NbHf₂Ge₂ (#127) (in the Ti₂NbGe₂ lattice) was studied in DFT (PBEsol), where its D(E) averaged from about 0.2 eV below to about 0.2 eV above EF equals 0.386 states/eV per atom.
Within r2SCAN meta-GGA, WNb2Ge2Si4 (C2/m) (+1% uniaxial strain along [001]) is found to have a D(E) averaged from about 0.2 eV below to about 0.2 eV above EF of 0.258 states/eV per atom, a strain-induced change in total energy of 1.741 meV/atom and a uniaxial stress σ (positive in tension) of 3.728 GPa.
Within r2SCAN meta-GGA, Nb5WV4 (P4/mmm) is found to have a D(E) averaged from about 0.2 eV below to about 0.2 eV above EF of 1.565 states/eV per atom.
Within r2SCAN meta-GGA, AlGa3N2As2 (R3m) is found to have a D(E) averaged from about 0.2 eV below to about 0.2 eV above EF of 0.107 states/eV per atom.
Ga₂ZnCuIr₄ (#123) was studied in HSE06 hybrid DFT, where its D(E) averaged from about 0.2 eV below to about 0.2 eV above EF equals 0.264 states/eV per atom.
InBi (P4/nmm) (-2% uniaxial strain along [110]) was studied in r2SCAN meta-GGA (remark: doubtful: the k-mesh, or the interpolation on it, may be too coarse), where its D(E) averaged from about 0.2 eV below to about 0.2 eV above EF equals 0.227 states/eV per atom and its mean magnitude of the group velocity on the Fermi surface equals 6.057 10⁵ m/s.
IrNiPd4 (Amm2) (+1.5% biaxial strain in the (001) plane) was studied in TM, where its D(E) averaged from about 0.2 eV below to about 0.2 eV above EF equals 1.391 states/eV per atom, its spin polarization around the Fermi energy equals -19.51 % and its maximum atom-resolved spin moment equals 1.051 Bohr magnetons.
Ag₂Nb (#71) (in the NbPd₂ lattice) was studied in MS-PBEl, where its D(E) averaged from about 0.2 eV below to about 0.2 eV above EF equals 0.548 states/eV per atom and its mean magnitude of the group velocity on the Fermi surface equals 4.176 10⁵ m/s.
GaTiBr₆ (#148) was studied in r2SCAN meta-GGA, where its D(E) averaged from about 0.2 eV below to about 0.2 eV above EF equals 0.299 states/eV per atom.
Zr4N2SbS (P-6m2) was studied in WC, where its D(E) averaged from about 0.2 eV below to about 0.2 eV above EF equals 0.367 states/eV per atom.
Ge3Se4 (C2/m) was studied in DFT (PBEsol), where its D(E) averaged from about 0.2 eV below to about 0.2 eV above EF equals 0.345 states/eV per atom.
ZrRhPdAg (Pmmm) was studied in DFT (PBEsol), where its D(E) averaged from about 0.2 eV below to about 0.2 eV above EF equals 0.210 states/eV per atom, its mean magnitude of the group velocity on the Fermi surface equals 3.921 10⁵ m/s, its G_Hill equals 86.16 GPa, its isotropic Young's modulus in the Voigt–Reuss–Hill (VRH) scheme equals 224.1 GPa, its Poisson's ratio (Voigt–Reuss–Hill average) equals 0.300 and its longitudinal sound velocity vl (polycrystalline) equals 5.319 km/s.
Within BLYP, Fe5Co3 (I4/mmm) is found to have a D(E) averaged from about 0.2 eV below to about 0.2 eV above EF of 0.552 states/eV per atom, a spin polarization around the Fermi energy of -48.33 % and a maximum atom-resolved spin moment of 2.665 Bohr magnetons.
Rh₄VHf₃ (#139) was studied in HISS, where its D(E) averaged from about 0.2 eV below to about 0.2 eV above EF equals 0.356 states/eV per atom, its spin polarization around the Fermi energy equals 16.32 % and its maximum atom-resolved spin moment equals 2.527 Bohr magnetons.
Mn₂HfAs₂ (#139) (in the HfMn₂P₂ lattice) was studied in HSE06 hybrid DFT, where its D(E) averaged from about 0.2 eV below to about 0.2 eV above EF equals 0.383 states/eV per atom, its G_Hill equals 100.5 GPa, its isotropic Young's modulus in the Voigt–Reuss–Hill (VRH) scheme equals 274.3 GPa, its second-order elastic constant C11 equals 465.6 GPa, its second-order elastic constant C12 equals 257.8 GPa and its second-order elastic constant C13 equals 273.5 GPa.
Within r2SCAN meta-GGA, PbTi₇ (#139) is found to have a D(E) averaged from about 0.2 eV below to about 0.2 eV above EF of 1.174 states/eV per atom.
Within HSE06 hybrid DFT, Al₂NiRh (#225) is found to have a D(E) averaged from about 0.2 eV below to about 0.2 eV above EF of 0.429 states/eV per atom and a mean magnitude of the group velocity on the Fermi surface of 7.708 10⁵ m/s.
In₂NiIr₂Hf₃Mg (#38) was studied in DFT (PBEsol), where its D(E) averaged from about 0.2 eV below to about 0.2 eV above EF equals 0.563 states/eV per atom, its G_Hill equals 58.10 GPa, its isotropic Young's modulus in the Voigt–Reuss–Hill (VRH) scheme equals 154.4 GPa, its Poisson's ratio (Voigt–Reuss–Hill average) equals 0.329, its longitudinal sound velocity vl (polycrystalline) equals 4.200 km/s and its isotropic aggregate VS equals 2.121 km/s.
Hf6AlGaP (P-6) was studied in r2SCAN meta-GGA, where its D(E) averaged from about 0.2 eV below to about 0.2 eV above EF equals 0.546 states/eV per atom.
Zr2CrAg (P4/mmm) was studied in DFT-LDA, where its D(E) averaged from about 0.2 eV below to about 0.2 eV above EF equals 1.017 states/eV per atom and its mean magnitude of the group velocity on the Fermi surface equals 3.076 10⁵ m/s.
Within optB86b-vdW, CuHfZr (#129) is found to have a D(E) averaged from about 0.2 eV below to about 0.2 eV above EF of 0.614 states/eV per atom.
InNi₆Mn (#123) was studied in DFT (PBEsol), where its D(E) averaged from about 0.2 eV below to about 0.2 eV above EF equals 1.042 states/eV per atom, its spin polarization around the Fermi energy equals -10.24 % and its maximum atom-resolved spin moment equals 3.043 Bohr magnetons.
Within WC, In₂Ni₃PtZr₂ (#115) is found to have a D(E) averaged from about 0.2 eV below to about 0.2 eV above EF of 0.738 states/eV per atom.
CuZnGa2 (Cmcm) (-3% biaxial strain in the (010) plane, other dimensions held) was studied in MS0, where its D(E) averaged from about 0.2 eV below to about 0.2 eV above EF equals 0.232 states/eV per atom.
Within HSE06 hybrid DFT, Al₂Ca₆O (#225) is found to have a D(E) averaged from about 0.2 eV below to about 0.2 eV above EF of 0.885 states/eV per atom, a second-order elastic constant C11 of 13.37 GPa, a second-order elastic constant C12 of 49.23 GPa and a second-order elastic constant C44 of 37.05 GPa.
Within MS1, ZrIr2Si2 (I4/mmm) is found to have a D(E) averaged from about 0.2 eV below to about 0.2 eV above EF of 0.330 states/eV per atom.
Within r2SCAN meta-GGA, Fe₃Ge (#221) (-1% uniaxial strain parallel to [001]) is found to have a D(E) averaged from about 0.2 eV below to about 0.2 eV above EF of 0.393 states/eV per atom, a mean magnitude of the group velocity on the Fermi surface of 5.314 10⁵ m/s, a spin polarization around the Fermi energy of 8.58 % and a maximum atom-resolved spin moment of 2.729 Bohr magnetons. Experimentally, unstrained Fe3Ge (Pm-3m) has an ordered moment of 2.2 μB (for Fe, by magnetisation measurements).
Within PBEsol+SOC, IrLa₄SeS₂ (#10) is found to have a D(E) averaged from about 0.2 eV below to about 0.2 eV above EF of 0.722 states/eV per atom.
Within DFT (PBEsol), Pb₅SiC₄ (#8) is found to have a D(E) averaged from about 0.2 eV below to about 0.2 eV above EF of 0.383 states/eV per atom.
Within OFR2, MoHfSnS₆ (#156) is found to have a D(E) averaged from about 0.2 eV below to about 0.2 eV above EF of 0.205 states/eV per atom.
Within DFT-LDA, Ni₇Ge (#187) is found to have a D(E) averaged from about 0.2 eV below to about 0.2 eV above EF of 1.546 states/eV per atom, a spin polarization around the Fermi energy of -52.80 %, a maximum atom-resolved spin moment of 0.461 Bohr magnetons, a magnetocrystalline anisotropy energy E_MCA (positive favors an easy axis) of 0.003 meV/atom, a MAE per unit volume (positive for easy-axis anisotropy) of 0.051 MJ/m³ and an orbital moment of the most magnetic element of 0.023 Bohr magnetons.
Al₄Ni₅W (#123) (biaxially strained by +3% in the (001) plane) was studied in HSE06 hybrid DFT, where its D(E) averaged from about 0.2 eV below to about 0.2 eV above EF equals 0.423 states/eV per atom and its mean in-plane normal stress in the tension-positive convention equals 3.814 GPa.